Computed values

Task: estimate the r²SCAN+rVV10 result for c-boron monophosphide.
Answer: D_calc 2.98 g/cc, ΔE vs. competing phases -305 meV atom⁻¹ and cohesive energy (E_coh) 5.42 eV per atom
When BP (F-43m) is measured, the density is 2.9 g/cm³ (sphalerite, low-temperature form) and the cohesive energy is 5.14 eV per atom (with the zero-point energy taken out).

Q: What does DFT-r2SCAN give for chromium orthoniobate (#109)?
A: The calculated band gap is 1.88 eV.
As measured, CrNbO4 (alloy, P42/mnm) has a band gap of 2.39 eV (UV-vis diffuse reflectance).